Task: estimate the r²SCAN result for B4C3W5 (R3m, no. 160).
Answer: K_0 369 GPa

Task: estimate the r²SCAN result for BiHLa2NO2SbTh2 (Pmm2, no. 25).
Answer: K_0 88 GPa

In the lab, GdBO3 (monoclinic pseudo-vaterite, C2/c) shows a bulk modulus of 170 GPa (nanostructure, 300 K, synchrotron powder XRD in diamond anvil cell).
Task: estimate the r²SCAN result for π-gadolinium borate (C2/c, no. 15).
Answer: K_0 171 GPa

Q: What does r²SCAN give for Au2Cd3 (Cmcm)?
A: The K_0 is 92 GPa.

Q: What does r2SCAN+rVV10 give for Zn2PN3 (Cmc21)?
A: The K_0 is 200 GPa.

Task: estimate the r²SCAN result for Cu4Zr5 (I4/mmm, no. 139).
Answer: K_0 120 GPa

In the lab, HgS (cinnabar, P3121) shows a bulk modulus of 19.4 GPa (diamond-anvil powder XRD).
Task: estimate the r²SCAN result for HgS (C2/c).
Answer: K_0 19 GPa

Task: estimate the r²SCAN result for Y2GaAl5 (Cmcm).
Answer: K_0 78 GPa

Q: What does r2SCAN+rVV10 give for ordered AgGa0.5Al0.5Se2 (I-4, no. 82)?
A: The K_0 is 60 GPa.

Q: What does r²SCAN give for C6Hf2ScTa3 (C2/m, no. 12)?
A: The K_0 is 279 GPa.

Task: estimate the r2SCAN+D4 result for Ge2Te3 (R-3, no. 148).
Answer: K_0 15 GPa

Q: What does r²SCAN give for In2N (P-3m1, no. 164)?
A: The K_0 is 74 GPa.

In the lab, Mo2B (I4/mcm) shows a bulk modulus of 310 GPa (powder, XRD in a diamond anvil cell to 40 GPa).
Q: What does r²SCAN give for Mo2B (I4/m)?
A: The K_0 is 301 GPa.

Task: estimate the r²SCAN result for Ni6TiV2 (Immm, no. 71).
Answer: K_0 211 GPa

Task: estimate the r²SCAN result for LaNaO6SrZn3 (P1, no. 1).
Answer: K_0 94 GPa

Q: What does r²SCAN give for VW3 (Fm-3m, no. 225)?
A: The K_0 is 291 GPa.

Q: What does r²SCAN give for Mo9Si7 (I-42m, no. 121)?
A: The K_0 is 242 GPa.

Q: What does r²SCAN give for B2Co2Er (I4/mmm, no. 139)?
A: The K_0 is 157 GPa.

Task: estimate the r²SCAN result for HPPtS (Pc, no. 7).
Answer: K_0 40 GPa

Q: What does r²SCAN give for InAlO3 (R3c)?
A: The K_0 is 191 GPa.

Task: estimate the r2SCAN+D4 result for GeI2Y2 (R-3m, no. 166).
Answer: K_0 24 GPa

Q: What does GGA-PBEsol give for CaCeNb2O8 (C2, no. 5)?
A: The K_0 is 134 GPa.

Q: What does r2SCAN+rVV10 give for Zr2TiS3Br3 (Pmmn)?
A: The K_0 is 36 GPa.

Q: What does r²SCAN give for PdSc2Si3 (Pmmn, no. 59)?
A: The K_0 is 121 GPa.